First-principles data

compound; space group; case; functional; remark; result; experiment
Ta2Mo5; I4/mmm; -; r²SCAN-L; -; V/N 16.4 Å³/atom; -
Mg3Ir2RhSn3 intermetallic; P-62m; -; GGA-PBEsol; -; "C33 123.1 GPa; C44 59.11 GPa; VRH Poisson's ratio 0.314; isotropic aggregate VP 4.437 km/s; shear sound speed (polycrystalline) 2.310 km/s; ΘD (elastic) 295.5 K"; -
Pd3Cd; R-3m; -; optPBE-vdW; -; V/N 16.5 Å³/atom; -
rubidium hexachlorozirconate; R-3; -; vdW-DF-cx; -; V/N 27.6 Å³/atom; Rb2ZrCl6 (Fm-3m): volume = 29.29 Å³/atom (diffraction)
W5Nb4 intermetallic; C2/m; -; r²SCAN; -; lowest ω_opt(Γ) (< 0 if imaginary) 82.45 1/cm; -
SrGe2Cl6; C2/m; -; DD-RSH-CAM; -; calculated smallest direct gap 4.997 eV; -
Ca2NiSbO6; Fm-3m; -; GGA-PBEsol; -; incompressibility 170 GPa; -
SnPbGe3Si3; Pm; +0.8% isotropic strain within the (001) plane; SevenNet-0 (machine-learned potential); -; V/N 26.2 Å³/atom; -
NaAgGa2S4 (sodium silver gallium sulfide); I-42m; -; HSE06; -; calculated smallest direct gap 2.437 eV; -
SrZn5 intermetallic; P6/mmm; -; GGA-PBEsol; -; lowest ω_opt(Γ) (< 0 if imaginary) 58.64 1/cm; -
InAt3; C2/m; -; vdW-DF-cx; -; hole conductivity effective mass (directional harmonic mean) 0.956 m₀; -
CaNiGa6 intermetallic; P4/mmm; -; HSE06; doubtful: it includes the strain energy of another functional's geometry; ΔEf -0.38 eV atom⁻¹; -
PbSnTe2 (lead tin telluride); Pmmn; -; r²SCAN; -; lowest ω_opt(Γ) (< 0 if imaginary) -43.37 1/cm; -
AgGeBi; P3m1; -; GGA-PBEsol; -; V/N 22.9 Å³/atom; -
Li4BaSb2 (lithium barium antimonide); R-3m; -; r²SCAN; -; average electron effective mass 0.41 m₀; -
Ti6ZnAl intermetallic; Pm-3; -; r²SCAN; -; bulk resistivity at room temperature 54.4 micro-ohm cm; -
In2Al4P3Sb3; P3m1; -; HSE06; -; ΔEf -0.36 eV atom⁻¹; -
LaCu2Ge2; I4/mmm; -; SCAN+rVV10; -; electronic density of states near the Fermi level (within about 0.2 eV) 0.270 states/eV per atom; -
Al4P3As; P-4m2; -1% isotropic strain within the (001) plane; rSCAN; -; V/N 20.8 Å³/atom; -
zirconium(IV) nitride; R-3m; -1.6% isotropic strain within the (0001) plane; PET-OMAD-S (machine-learned potential); -; "mean phonon thermal conductivity κph at a temperature of 300 K 11.24 W/m·K; κ_lat ⊥ c at 300 K 13.15 W/m·K; lattice thermal conductivity κL along c at 300 K 7.425 W/m·K; isotopically pure lattice thermal conductivity κ_pure at 300 K, averaged over x, y and z 11.49 W/m·K"; -
PtPd2Cd; Cmmm; -; r²SCAN+rVV10+SOC; -; calculated electronic band gap 0.00 eV; -
CaPdPtGa2; I-4m2; -; GGA-PBEsol; -; ΔEf -0.78 eV atom⁻¹; -
Na2LaBiS4 (sodium lanthanum bismuth sulfide); P2/m; -; MS2; -; hole conductivity effective mass (directional harmonic mean) 0.575 m₀; -
SnGe2S6; Fdd2; -; LDA; doubtful: it includes the strain energy of another functional's geometry; ΔEf -0.39 eV atom⁻¹; -